DFT results

HgZnSeTe (P-4m2, #115), Cd_Zn defect (next to 4 Te), 1 in 8 / r2SCAN+SOC (remark: doubtful: it includes the strain energy of another functional's geometry) / substitutional energy: 0.1 eV
Cd3Hg3Zn2Se8 (Cmm2, #35), neutral V_Se defect (next to 3 Hg and 1 Zn), 32-atom cell, from the pure elements / hybrid DFT (HSE06) (remark: doubtful: it includes the strain energy of another functional's geometry) / energy of formation: 2.0 eV
alpha-Na3SbS4, neutral H_i defect, 32-atom cell, from the pure elements / DFT (PBEsol) / energy of formation: 0.8 eV
V3Mn2Al2 (R-3m, #166) / PET-OMat-S (machine-learned potential) / lowest zone-center optical phonon frequency (negative if imaginary): 185.2 cm^-1
MoIr4Cu3Al4 (C2), (100) surface, 12.2 Å film / r2SCAN+SOC / density of electronic states g(E) within roughly 0.2 eV on either side of the Fermi level: 0.520 states/eV per atom
CrMnRu2 (C2/m) / DFT (r2SCAN) / net spin moment: 1.3 μB per atom
In4PAs2Sb (I-42m) / SevenNet-l3i5 (machine-learned potential) / elastic constant C44: 25.60 GPa / Poisson's ratio (Voigt–Reuss–Hill average): 0.296 / Vickers hardness H_V from an empirical formula: 3.229 GPa / speed of sound (longitudinal, polycrystalline): 3.761 km/s / S-wave velocity of the polycrystalline material: 2.025 km/s / elastic Debye temperature θ_D: 215.8 K
SrPtAgGa2 (P4/nmm, #129), (100)-oriented surface, 6.6 Å film / DFT (PBEsol) / computed E_g: 0.0 eV
Mo6CoPt (P4/mmm, #123), neutral Mo_Co defect, 32-atom cell, from the pure elements / hybrid DFT (HSE06) (remark: doubtful: it includes the strain energy of another functional's geometry) / energy of formation: -2.8 eV
ThCr2Si2-type BaRu2As2 (I4/mmm), (101) surface, 11.8 Å film / DFT (r2SCAN) / E_surf: 1.3 J m⁻²
CdI2-type TiTe2 / r2SCAN+D3(BJ) / a-axis lattice constant: 3.780 angstrom / c-axis length: 6.542 angstrom / density ρ: 6.216 g/cm3 / average nearest-neighbor distance: 2.762 angstrom / average layer spacing d_avg: 6.542 angstrom [experiment: a = 3.757 Å (CdI2 type), density = 6.26 g/cm³ (CdI2 type, X-ray diffraction)]
NaIrS2 (P-3m1, #164) / vdW-DF3-opt2 / enthalpy of formation: -0.8 eV atom⁻¹
SrPd2As4 (I4/mmm, #139) / DFT (r2SCAN) / density of electronic states g(E) within roughly 0.4 eV on either side of the Fermi level: 0.310 states/eV per atom / Voigt–Reuss–Hill shear modulus: 16.81 GPa / Young's modulus (Voigt–Reuss–Hill average): 47.02 GPa / elastic constant C11: 125.2 GPa / elastic constant C12: 46.34 GPa / elastic constant C13: 59.60 GPa
Ca3Zn2Si4 (C2/m), (010) surface, 6.1 Å film / HSE12s (remark: doubtful: the cell's symmetry or starting geometry may have kept it from a lower structure) / vacuum work function: 3.8 eV
Pd6CuZn2 (Fmmm, #69), neutral Cu_Pd defect (next to 2 Cu, 8 Pd and 2 Zn), 27-atom cell / DFT (PBEsol) / density of electronic states g(E) within roughly 0.4 eV on either side of the Fermi level: 0.562 states/eV per atom
CuAgSb2S4 (Pmn2_1, #31) / hybrid DFT (HSE06) / cell volume per atom: 22 Å3/atom
NbIr8 (I4/mmm, #139), (100)-oriented surface, 8.2 Å film / DFT (r2SCAN) / vacuum work function: 4.8 eV
Au5Ag6Ga (C2/m, #12), neutral Ag_Au defect (next to 6 Ag, 4 Au and 2 Ga), 36-atom cell, from the pure elements / SOGGA (remark: doubtful: it includes the strain energy of another functional's geometry) / energy of formation: 0.0 eV
Be2HgZnSe4 (Cm, #8), (010)-oriented surface, 3.9 Å film / DFT (PBEsol) / computed E_g: 2.5 eV
HfZr3Se6Te2 (P3m1), Cl substituting for Se (site 2 of 6), 1 in 24 / r2SCAN+D3(BJ) / density of electronic states g(E) within roughly 0.4 eV on either side of the Fermi level: 0.236 states/eV per atom
Li3ClI2 (Imm2, #44), (100)-oriented surface, 4.3 Å film / DFT (PBEsol) / conduction band minimum below the vacuum level: 2.0 eV
BaH2TeO2F4 (Pmn2_1, #31), (100)-oriented surface, 8.2 Å film / r2SCAN+D3(BJ)-ATM / computed smallest direct gap: 5.425 eV [experiment: bulk BaH2TeO2F4 (Pmn21): optical gap = 5.9 eV]
PuGe3 (Pm-3m, #221), (111)-oriented surface, 7.2 Å film / SevenNet-0 (machine-learned potential) (remark: not the ground state) / E_surf: 0.7 J m⁻²
CsRbInBiI6 (F-43m, #216) / mBJ / CBM effective mass: 0.14 m0